First-principles data

Ge₂N₄Si [Cc], +1.5% biaxial strain parallel to (001) / DFT (PBE) / calculated E_g (direct): 2.457 eV
4H-barium manganite [P6₃/mmc], -3% biaxial strain parallel to (112̄0) / PET-OMat-S (machine-learned potential) (remark: not the ground state) / mean atomic volume: 13 A^3/atom; vs experimental value: unstrained BaMnO3 (R-3m): volume = 12.93 Å³/atom (diffraction)
B2 IrLu [Pm3̄m] / SevenNet-0 (machine-learned potential) / mean atomic volume: 19 A^3/atom; vs experimental value: volume = 18.50 Å³/atom (diffraction)
CGaLi [F4̄3m] / WC / direction-averaged hole mass m_h (harmonic mean): 0.259 m0
CrN₄Ta₃ [R3̄m] / DFT (PBE) (remark: doubtful) / electronic DOS in a window of about ±0.2 eV centered on the Fermi energy: 0.457 states/eV per atom
K4PbI6 [Pbam] / MACE-MPA-0 (machine-learned potential) / lowest Γ-point phonon frequency excluding acoustic modes (imaginary reported as negative): 10.22 cm⁻¹
FeMn₆Ni₇ [P4/mmm] / PW91 (remark: doubtful: it includes the strain energy of another functional's geometry) / heat of formation: -0.1 eV/atom
ordered W₀.₂₅Mo₀.₇₅S₂ [Imm2], -1.5% biaxial strain parallel to (010) / GLLB-SC / calculated electronic band gap: 1.3 eV
ordered AlAs₀.₂₅Sb₀.₇₅ [Amm2] / DFT (r2SCAN) / heat of formation: -0.3 eV/atom
BiFe₆Ga [P6̄m2] / DFT (PBE) (remark: doubtful) / electronic DOS in a window of about ±0.2 eV centered on the Fermi energy: 0.631 states/eV per atom / spin polarisation of the electronic states near the Fermi level: -17.33 %
AgAsSr [P6₃/mmc], uniaxial strain ∥ [11̄00]: +2.4% / DFT (LDA) (remark: doubtful: differences from other cells or methods may come from unequal k-meshes, smearings or other settings) / lowest Γ-point phonon frequency excluding acoustic modes (imaginary reported as negative): 40.74 cm⁻¹
ordered AlAs₀.₅Sb₀.₅ [R3m], -1.5% biaxial strain parallel to (0001) / PBE+D3 / mean atomic volume: 26 A^3/atom
MoNbSi₈W₂ [P2/m], +2.25% biaxial strain parallel to (010) / PET-MAD-S 1.6 (machine-learned potential) / strain energy: 16.82 meV per atom / average in-plane stress (tensile positive): 8.612 GPa
FePd₂Pt [Pmmm], constrained to the FeCo₂Pt lattice / DFT (r2SCAN) / electronic DOS in a window of about ±0.2 eV centered on the Fermi energy: 0.702 states/eV per atom / mean Fermi speed: 4.112 10⁵ m/s / spin polarisation of the electronic states near the Fermi level: -36.03 % / maximum site-projected spin moment: 3.150 μB
Ag₂AuCuIn₁₂ [Pmm2], -0.8% biaxial strain parallel to (100) / DFT (PBEsol) / mean atomic volume: 24 A^3/atom
silicon carbide [Pmma] / DFT (PBEsol) / electronic DOS in a window of about ±0.2 eV centered on the Fermi energy: 0.218 states/eV per atom / mean Fermi speed: 7.517 10⁵ m/s
InGaSe2 [P-3m1] / PET-OMat-S+D3(BJ) (machine-learned potential) / B_0: 30 GPa
tin carbide [P6₃mc], +2% biaxial strain parallel to (0001) / DFT (r2SCAN) / lattice parameter a: 3.640 Å / c lattice constant: 11.59 Å / volumetric mass density: 6.528 g/cc / average nearest-neighbor distance: 2.196 Å / shortest bond length from Sn to its first coordination sphere: 2.193 Å / longest Sn–X distance (X = first-shell neighbor): 2.217 Å
ordered Ge₀.₂₅Si₀.₇₅O₂ [Immm] / DFT (r2SCAN) / mean atomic volume: 8 A^3/atom
FeMnNiPt [Pmmm] / DFT (PBEsol) (remark: not the ground state) / longest Pt–X distance (X = first-shell neighbor): 2.581 Å
Al₂CaIn₂ [Imm2], constrained to the SrIn₂Al₂ lattice / DFT (PBEsol) / electronic DOS in a window of about ±0.2 eV centered on the Fermi energy: 0.309 states/eV per atom
lead indium niobate [Amm2] / DFT (PBE) / lowest Γ-point phonon frequency excluding acoustic modes (imaginary reported as negative): 47.41 cm⁻¹ / ⟨ε_∞⟩: 5.625 / long-wavelength index of refraction (isotropic average): 2.372
FeMnNi₆ [P4/mmm] / WC / total magnetic moment per atom: 1.2 μB/atom
Ni₃Pd [Fm3̄m] / DFT (PBE) / lowest Γ-point phonon frequency excluding acoustic modes (imaginary reported as negative): 164.4 cm⁻¹
CaCdSe₈Te₂ [I4̄], at 4 gigapascals / DFT (PBEsol) / lattice parameter a: 6.181 Å / c lattice constant: 15.41 Å / volumetric mass density: 5.865 g/cc / average nearest-neighbor distance: 2.660 Å / average distance from the Cd site to its 8 nearest neighbors: 2.844 Å
GeSb₂Se₄ [I4̄m2] / DFT (LDA) / lowest Γ-point phonon frequency excluding acoustic modes (imaginary reported as negative): -97.86 cm⁻¹
GaP [P63/mmc] / DFT (LDA) / mean atomic volume: 24 A^3/atom; vs experimental value: GaP (F-43m): volume = 20.24 Å³/atom (diffraction)
Cd2SbBr [P3m1] / LAK / calculated electronic band gap: 0.0 eV
CaPb₃ [Pm3̄m] / DFT (LDA) / heat of formation: -0.4 eV/atom
NiPtSi₂ [Pmc2₁], +2% [010] uniaxial strain, lateral dimensions fixed / WC / DOS(E_F): 0.284 states/eV per atom
hexagonal sodium antimonide, -0.75% biaxial strain parallel to (0001) / DFT (PBEsol) / lattice parameter a: 5.264 Å / c lattice constant: 9.447 Å / volumetric mass density: 2.794 g/cc / average nearest-neighbor distance: 3.092 Å / shortest bond length from Sb to its first coordination sphere: 3.039 Å / longest Sb–X distance (X = first-shell neighbor): 3.425 Å; vs experimental value: unstrained Na3Sb (hexagonal, P63/mmc): density = 2.68 g/cm³ (calculated from X-ray cell); unstrained Na3Sb (α, hexagonal, P63/mmc): a = 5.36, c = 9.5 Å
ordered AlSe₀.₇₅S₀.₂₅ [P3m1], -1% biaxial strain parallel to (0001) / PBEsol+D3 / mean atomic volume: 23 A^3/atom